At the PBE level, Cs<sub>3</sub>Rb intermetallic in Fm-3m shows a cell volume per atom of 108.3 Å^3/atom. At the PET-MAD-S 1.6+D3(BJ) (machine-learned potential) level, TiS<sub>3</sub> (titanium sulfide) in P2<sub>1</sub>/m shows a cell volume per atom of 18.4 Å^3/atom. Measurements on TiS3 (P21/m) find a volume of 18.12 Å³/atom (293 K, diffraction). According to rigid-ion Morse (force field), MgZnO<sub>2</sub> (magnesium zinc oxide) in P3m1 (-1% (0001) biaxial strain) has a cell volume per atom of 11.8 Å^3/atom. At the PBEsol level, Ga<sub>2</sub>PAs in Pmn2<sub>1</sub> (+1% (001) biaxial strain) shows a cell volume per atom of 21.5 Å^3/atom. At the PBEsol level, ScBiMn<sub>2</sub>O<sub>6</sub> (scandium bismuth manganese oxide) in R3 (+2.4% strain applied along the [0001] axis) shows a cell volume per atom of 11.5 Å^3/atom. At the optB86b-vdW level, MnAu2 in I4/mmm shows a cell volume per atom of 16.4 Å^3/atom. At the PET-MAD-S 1.6 (machine-learned potential) level, M'-type YTaO<sub>4</sub> (-1.2% (001) biaxial strain) shows a cell volume per atom of 12.1 Å^3/atom. As measured, unstrained YTaO4 (P2/c) has a volume of 12.21 Å³/atom (diffraction). According to r2SCAN, SnSi<sub>3</sub>Ge<sub>4</sub> in I-42m has a cell volume per atom of 22.9 Å^3/atom. At the EAM (force field) level, TaAl<sub>5</sub> intermetallic in R-3c (+1.5% strain applied along the [0001] axis) (remark: doubtful: it relaxed to a cell whose proportions differ from the given one's by over 8%) shows a cell volume per atom of 17.0 Å^3/atom. At the PBE level, rhombohedral KNbO3 in R3m shows a cell volume per atom of 13.4 Å^3/atom. Experimentally, KNbO3 (P4mm) has a volume of 12.98 Å³/atom (diffraction). At the PBE level, K4MnPtF12 in R-3m shows a cell volume per atom of 16.7 Å^3/atom. According to PBE+D3(BJ), 4H-SiC in P63mc has a cell volume per atom of 10.3 Å^3/atom. In experiments on SiC (R3m), the volume is 10.35 Å³/atom (diffraction).